Simulation summary

formula; space group; case; experimental value; functional; remark; result
famatinite Cu3SbS4; #121; sulfur-site tin, dopant: Sn, 25%; -; PBEsol; -; density of states within about 0.4 eV of the Fermi level 0.355 states/eV per atom
NaCNS; #62; sulfur-site chlorine, substituted fraction x = 1/8; -; r²SCAN+D3(BJ); -; "computed widest gap near the Fermi level 3.019 eV; computed gap between filled and empty levels 1.519 eV"
Ni2CuBi4; #11; copper-site silver, substituted fraction x = 1/4; -; PBEsol; -; density of states within about 0.4 eV of the Fermi level 0.405 states/eV per atom
MnAu7; #12; manganese-site nickel, substituted fraction x = 1/4; -; PBEsol+DMFT; -; "largest lasting moment of a d shell in the paramagnet 3.923 μB; largest instantaneous moment of a d shell 4.004 μB"
InGaZnO4; R3m; Sc substituting for Zn, 1 in 4; undoped InGaZnO4 (R-3m): band gap = 3.27 eV (powder, optical gap); HSE06; -; "computed widest gap near the Fermi level 2.881 eV; computed gap between filled and empty levels 0.000 eV"
In3Ga3P2Sb2As2; C2; -; -; BEEF-vdW; -; computed band gap 0.00 eV
(101)-oriented Fe3B2 surface; #127; 5.0 Å thick; -; PBEsol; -; "mean distance to the nearest neighbour 1.953 Å; distance between the film's outermost nuclei 4.268 Å; shortest distance between two atoms 1.779 Å"
V5Mo3; P4/mmm; (110) surface, 8.5 Å film; -; PBEsol; -; density of states within about 0.2 eV of the Fermi level 0.992 states/eV per atom
In6AsSb5; #38; -; -; PBEsol; -; density of states within about 0.4 eV of the Fermi level 0.348 states/eV per atom
Pd4Au2Cu5; C2/m; (100) surface, 6.4 Å film; -; OFR2; doubtful; density of states within about 0.2 eV of the Fermi level 0.495 states/eV per atom
(100)-oriented ordered In0.2Al0.8N surface; #82; 14.2 Å thick; In0.2Al0.8N (alloy, P63mc): band gap = 4.44 eV (film, in the basal plane, 300 K, spectroscopic ellipsometry); PBEsol+D3; -; computed smallest direct gap 1.002 eV
MgPd14In; #123; neutral palladium-site vacancy (site 1 of 5), simulation box of 32 atoms; -; PBEsol; -; density of states within about 0.4 eV of the Fermi level 1.126 states/eV per atom
ordered InP0.5As0.5; #31; -; -; r²SCAN+SOC; doubtful: it includes the strain energy of another functional's geometry; formation energy -0.38 eV per atom
NiAl2O4 (nickel aluminum oxide); #141; aluminum-site hafnium, substituted fraction x = 1/8; -; HSE06; -; "density of states within about 0.4 eV of the Fermi level 0.087 states/eV per atom; spin polarisation near the Fermi level -100 %; net spin moment of the cell 7 μB; largest spin moment on one atom 1.675 μB"
(010)-oriented Rb2LiVS4 surface; #70; 13.0 Å thick; -; LDA; -; electron affinity 3.82 eV
LaZnSi; #194; -; -; r2SCAN; -; density of states within about 0.4 eV of the Fermi level 0.561 states/eV per atom
HfNbNiGe2; #12; -; -; PBEsol; -; volume 15.4 Å³ per atom
La5Ta2O12; C2/m; -; -; MACE-MPA-0 (machine-learned potential); -; volume 15.8 Å³ per atom
(110)-oriented CdSbO2Cl surface; #11; 9.9 Å thick; -; SG4; doubtful: it includes the strain energy of another functional's geometry; surface energy 0.37 J/m²
Ba2Ru2AsP; Imma; -; -; r2SCAN; -; "density 5.689 g/cm³; mean distance to the nearest neighbour 2.675 Å; lattice constant a 5.834 Å; lattice constant b 5.845 Å; lattice constant c 19.95 Å; mean distance from P to its 4 nearest neighbours 2.325 Å"
Sr2CaIn4O9; R32; -; -; HSE06; -; formation energy -2.07 eV per atom
Ti3IrCo2; #164; cobalt-site manganese (site 2 of 3), substituted fraction x = 1/12; -; HSE06; -; "density of states within about 0.4 eV of the Fermi level 0.362 states/eV per atom; spin polarisation near the Fermi level 58.33 %; net spin moment of the cell 14.07 μB; largest spin moment on one atom 1.814 μB"
Hf4N5; #87; nitrogen-site carbon (4-fold site), substituted fraction x = 1/20; -; r2SCAN; -; "lattice constant a 7.205 Å; lattice constant c 4.396 Å; mean distance from the doped site to its 4 nearest neighbours 2.195 Å; change in volume per atom 1.007 %"
(010)-oriented TiRu3P2 surface; #26; 6.8 Å thick; -; PBEsol; doubtful: the average over energy may be far from the value at the Fermi level itself, and can even change the other way; density of states within about 0.2 eV of the Fermi level 0.777 states/eV per atom